Formula; Space group; Functional; Result; observed
ordered In₀.₂₅Ga₀.₇₅S; Pm; HSE06; calculated electronic band gap 2.67 eV; -
galena (PbS); Fm-3m; LAK; volume per atom 28.4 A^3/atom; volume = 26.06 Å³/atom (250 K, diffraction)